KYP<sub>2</sub>O<sub>6</sub> (space group P6<sub>3</sub>/mmc); DFT (r2SCAN); V/N 15.8 Å^3/atom
UVN<sub>2</sub> (space group Pnma); DFT (r2SCAN); V/N 11.5 Å^3/atom; vs expt.: volume 11.57 Å³/atom (diffraction)
Na3Ca(SO4)2F (space group Fmm2); hybrid DFT (HSE06); V/N 13.4 Å^3/atom
BaRuH<sub>8</sub> (space group P4/nnc); DFT (r2SCAN); V/N 10.4 Å^3/atom
NaVO2F2 (space group P21); DFT (PBE); V/N 13.5 Å^3/atom; vs expt.: volume 12.96 Å³/atom (diffraction)
Na3ThCl7 (space group P63mc); r²SCAN+rVV10; V/N 25.0 Å^3/atom
K<sub>2</sub>CoMnS<sub>4</sub> (space group Fddd); DFT (r2SCAN); V/N 24.5 Å^3/atom
Cs2CuVS4 (space group Fddd); DFT (PBE); V/N 30.6 Å^3/atom
Ca<sub>3</sub>CdCr<sub>8</sub>O<sub>16</sub> (space group P-4m2); r²SCAN+U; V/N 11.7 Å^3/atom
silver(I) telluride (Ag<sub>2</sub>Te) (space group P2<sub>1</sub>/c); DFT (PBE); V/N 26.1 Å^3/atom; vs expt.: volume 22.61 Å³/atom (diffraction)
Cs<sub>3</sub>Fe<sub>2</sub>Cl<sub>9</sub> (space group P-3m1); r²SCAN+U+rVV10; V/N 27.5 Å^3/atom; vs expt.: Cs3Fe2Cl9 (P63/mmc): volume 28.79 Å³/atom (diffraction)
TiSnSe<sub>2</sub>S (space group Pnma); HSE06+D3; V/N 22.2 Å^3/atom